compound, space group, case, functional, remark, result, measured
TaWGe2, R-3m, -, r2SCAN, doubtful: it includes the strain energy of another functional's geometry, formation energy 0.51 eV/atom, -
CdSn5Se6, "Cmm2, #35", -, LDA, -, average DOS within approximately ±0.4 eV of the Fermi level 0.225 states/eV per atom, -
rock-salt BiSe, -, at 3 GPa, GFN1-xTB (tight binding), -, volume 25.5 A^3/atom, BiSe (Fm-3m) at ambient pressure: volume 26.87 Å³/atom (diffraction)
Cd3In2GeO8, "Cm, #8", +2.25% isotropic strain within the (001) plane, PBE, -, volume 14.2 A^3/atom, -
Sb2Se3, -, sheet, PET-OMAD-S (machine-learned potential), without LO-TO splitting, highest-frequency Γ mode without LO–TO splitting 211 cm⁻¹, -
Fe4PtNi3, "C2/m, #12", "+2% (001) biaxial strain, out-of-plane dimension fixed", EAM (force field), -, elastic strain energy 10.01 meV/atom; mean in-plane stress σ_∥ (positive = tensile) 6.524 GPa, -
stishovite (SiO2), "P4_2/mnm, #136", -3% strain applied along the [100] axis, PBEsol, -, lowest zone-centre optic mode frequency (negative when imaginary) 228.2 cm⁻¹; one-third of the trace of the high-frequency dielectric tensor 3.464, "unstrained SiO2 (amorphous): electronic permittivity 2.13 (293 K, square of refractive index)"
Ta3W2C5, "Immm, #71", +0.5% isotropic strain within the (001) plane, PBE, -, volume 11.0 A^3/atom, -